We ran r2SCAN+D3(BJ)-ATM on PdAu4Cu3Sn4 in C2/m (at 6 GPa) and found that its density of states within about 0.4 eV of the Fermi level is 0.290 states/eV per atom. We ran LDA on nickel metaphosphate (NiP2O6) in P-31m, #162 (remark: not the ground state) and found that its volume is 8 Å³/atom. When unstrained Ni2MnSn (L2_1 Heusler, Fm-3m) is measured, the saturation moment per atom is 1.05 μB. We ran LDA on L21 Ni2MnSn (under biaxial strain of +1.6% in the (111) plane, other dimensions fixed) and found that its net magnetic moment is 0.9 μB/atom. We ran LDA+U on Pb2CuCdO4 in P4/mmm, #123 (at 6 GPa) and found that its density of states within about 0.2 eV of the Fermi level is 0.102 states/eV per atom. When TaSi2Ge3 in P3m1, #156 is calculated with PBEsol, the density of states within about 0.2 eV of the Fermi level is 0.637 states/eV per atom. When TiMnRh6 in P6_3/mmc, #194 is calculated with PBE, the formation energy is -0.4 eV/atom. When ordered NiGe0.5Si0.5 in Pmn2_1, #31 (+2% strain along the [100] axis, no transverse cell relaxation) is calculated with PBE, the mean distance to the nearest neighbour is 2.332 Å, the shortest distance from Ge to its first shell of neighbours is 2.376 Å and the longest distance from Ge to its first shell of neighbours is 2.810 Å. When a sheet of WSSe (+0.8% equibiaxial in-plane strain) is calculated with r2SCAN (remark: doubtful), the electron affinity is 4.3 eV. When ordered Cd0.25Hg0.25Zn0.5S in P3m1, #156 (biaxial ε∥ = +1%, (0001) plane) is calculated with PBE, the energy relative to the unstrained cell is 1.257 meV/atom and the mean in-plane stress, positive in tension is 0.977 GPa. When BiLaO3 in Pmm2, #25 is calculated with PBE+D3(BJ), the volume is 18 Å³/atom. When ordered Ga0.75Al0.25N in Amm2, #38 (uniaxially strained by +1% along [010]) is calculated with PBEsol, the hole mass (harmonic mean over directions) is 0.451 m_e, the energy relative to the unstrained cell is 0.922 meV/atom and the uniaxial stress, positive in tension is 2.790 GPa. When GaAlPSb in Pmm2 is calculated with LDA (remark: doubtful: the gap is so narrow that the bands may be inverted), the hole mass (harmonic mean over directions) is 0.159 m_e. In experiments on Ru (P63/mmc), the volume is 13.55 Å³/atom (diffraction). We ran revPBE on body-centered cubic ruthenium metal and found that its volume is 14 Å³/atom. When ruthenium aluminide (RuAl) in Pm-3m, #221 (with the lattice vectors of RuSi) is calculated with LDA, the mean distance to the nearest neighbour is 2.511 Å and the mean distance from the Al site to its 8 nearest neighbours is 2.511 Å. In the lab, AlSb (cubic, F-43m) shows a formation enthalpy of -50.2 kJ/mol (298 K). When wurtzite aluminum antimonide in P6_3mc, #186 is calculated with PET-OMAD-S (machine-learned potential), the formation energy is -0.1 eV/atom. When CoMnP in P-62m, #189 is calculated with MACE-MPA-0 (machine-learned potential) (remark: without LO-TO splitting), the highest zone-center phonon frequency is 391 cm-1.